Within HSE06, ordered Ba0.8Sr0.2O [No. 87] is found to have a calculated least direct gap of 3.49 eV.
Mg2O3Zn [No. 36] was studied in HSE06, where its calculated least direct gap equals 4.30 eV.
Within HSE06, Al3Cr2O12Y3 [No. 230] is found to have a calculated least direct gap of 5.02 eV.
Within HSE06, Na2OS2Si [No. 36] is found to have a calculated least direct gap of 4.85 eV.
In experiments on KPb2(CO3)2F (P63/mmc), the band gap is 3.9 eV (UV-vis absorption edge). KPb2(CO3)2F [P63/mmc] was studied in HSE06, where its calculated least direct gap equals 4.90 eV and its calculated band gap with spin-orbit coupling equals 4.13 eV.
Within HSE06+D3, ordered Bi2Te2.5S0.5 [No. 166] is found to have a calculated least direct gap of 0.48 eV, a calculated band gap with spin-orbit coupling of 0.23 eV, a density of 8.10 g/cm³ and an energy above competing phases of 1 meV/atom.
Ba2GeO4 [No. 62] was studied in HSE06, where its calculated least direct gap equals 5.94 eV.
Cd3BeSe4 [P-43m] was studied in HSE06+D3, where its calculated least direct gap equals 2.22 eV, its calculated band gap with spin-orbit coupling equals 2.09 eV, its density equals 5.65 g/cm³ and its energy above competing phases equals 40 meV/atom.
K2O22U7 [No. 55] was studied in HSE06, where its calculated least direct gap equals 3.46 eV.
Within HSE06, InO3Rh perovskite is found to have a calculated least direct gap of 2.19 eV and a calculated band gap with spin-orbit coupling of 2.17 eV.
Within HSE06, LiNbO5Ti [No. 62] is found to have a calculated least direct gap of 4.44 eV.
CrAsO4 [Pnma] was studied in HSE06, where its calculated least direct gap equals 4.38 eV and its calculated band gap with spin-orbit coupling equals 4.29 eV.
Experiment gives In4Se3 (Pnnm) a band gap of 0.64 eV (orthorhombic, direct) and a band gap of 0.65 eV. Within HSE06, In4Se3 [No. 58] is found to have a calculated least direct gap of 0.62 eV and a calculated band gap with spin-orbit coupling of 0.59 eV.
Within HSE06, CdC6O4N2H2 [No. 14] is found to have a calculated least direct gap of 4.24 eV.
BaLaO6RuZn [No. 1] was studied in HSE06, where its calculated least direct gap equals 2.68 eV.
Within HSE06, N3ScY2 [No. 15] is found to have a calculated least direct gap of 1.60 eV, a calculated band gap with spin-orbit coupling of 0.99 eV, a density of 5.44 g/cm³ and an energy above competing phases of 56 meV/atom.
Within HSE06, Ga2O4V [No. 91] is found to have a calculated least direct gap of 1.20 eV, a density of 5.81 g/cm³ and an energy above competing phases of 45 meV/atom.
Ba2SiTe4 [No. 11] was studied in HSE06, where its calculated least direct gap equals 1.91 eV.
BiLiO6Si2 [No. 15] was studied in HSE06, where its calculated least direct gap equals 5.10 eV and its calculated band gap with spin-orbit coupling equals 4.64 eV.
Within HSE06, ordered Hg0.5Cd0.5Te0.5S0.5 [No. 160] is found to have a calculated least direct gap of 0.31 eV.
Ba4GeAs4 [P-43n] was studied in r²SCAN, where its calculated least direct gap equals 1.16 eV.
Within HSE06, Zn2GeSe4 [I-4] is found to have a calculated least direct gap of 2.05 eV.
Within HSE06+D3, As2Ge2Se5 [No. 164] is found to have a calculated least direct gap of 0.63 eV, a calculated band gap with spin-orbit coupling of 0.57 eV, a density of 5.95 g/cm³ and an energy above competing phases of 76 meV/atom.
Within HSE06, Ga4GeSb2Te [No. 121] is found to have a calculated least direct gap of 0.83 eV and a calculated band gap with spin-orbit coupling of 0.60 eV.
Experimentally, Li2O6TeZr (R3) has a band gap of 4.06 eV. Li2O6TeZr [No. 146] was studied in HSE06, where its calculated least direct gap equals 5.34 eV, its calculated band gap with spin-orbit coupling equals 4.99 eV, its density equals 5.12 g/cm³ and its energy above competing phases equals 1 meV/atom.
Measurements on CaGa2Se4 (Fddd) find a density of 4.68 g/cm³ (BaIn2Se4 type, directly measured density). CaGa2Se4 [Fddd] was studied in HSE06, where its calculated least direct gap equals 3.06 eV, its calculated band gap with spin-orbit coupling equals 2.94 eV, its density equals 4.59 g/cm³ and its energy above competing phases equals -9 meV/atom.
Within HSE06, SiAs4Se8 [F-43m] is found to have a calculated least direct gap of 1.75 eV.
Within HSE06, K2MgSe2 [No. 72] is found to have a calculated least direct gap of 3.66 eV.
Ba2Sb6Sn3 [No. 62] was studied in HSE06, where its calculated least direct gap equals 0.35 eV.
orthorhombic As2Ni3O8 was studied in HSE06, where its calculated least direct gap equals 4.23 eV.
As measured, O7V2Zr (Pa-3) has an optical gap of 2.05 eV (ceramic, 298 K, UV-vis absorption). Within HSE06, cubic O7V2Zr [No. 205] is found to have a calculated least direct gap of 4.08 eV and a calculated band gap with spin-orbit coupling of 4.05 eV.
AgCuHgSnTe4 [No. 82] was studied in HSE06, where its calculated least direct gap equals 0.29 eV and its calculated band gap with spin-orbit coupling equals 0.00 eV.